Computed values

crystal; space group; system; functional; remark; result; experiment
InNbPt2; P4/mmm; -; RPA@r2SCAN; -; formation energy -0.57 eV/atom; -
Cd2Zn3Ga3; R32; +3% biaxial strain in the (0001) plane; PBEsol; -; volume 17.6 Å³/atom; -
KRb2Ag3O6; C2/m; -; HSE06; -; calculated smallest direct gap 2.502 eV; -
CaAg6Sb2; P4/mmm; -; r2SCAN; -; bulk modulus 66 GPa; -
Sr6LiMgIn4; C2/m; -1.5% uniaxial strain along [100]; PBEsol; -; volume 32.6 Å³/atom; -
BaYAs; I4/mmm; -; PBEsol; -; formation energy -0.94 eV/atom; -
Al6PAs2Sb3; P1; on the lattice of Ga6PAs2Sb3; PBEsol; doubtful: it relaxed to a cell whose proportions differ from the given one's by over 8%; hole mass (harmonic mean over directions) 0.235 m_e; -
ordered AuTe0.25Se0.25S1.5; P1; -; PBEsol; -; "hole mass (harmonic mean over directions) 0.832 m_e; median energy of the optical transitions 2.540 eV"; -
TiW2NiSi4; Pm; +2.4% uniaxial strain along [010]; HSE06; -; volume 13.6 Å³/atom; -
FeBr3; R-3; -; r2SCAN+rVV10; -; largest spin moment on one atom 3.949 μB; ordered moment 4.9 μB (single crystal, for Fe, 4.8 K, single-crystal neutron diffraction)
ordered Hg0.75Zn0.25S0.75Te0.25; Pm; -; PBEsol+D3(BJ); -; volume 25.7 Å³/atom; -
ZrRuCoGa; F-43m; -; r2SCAN-L; -; formation energy -0.50 eV/atom; -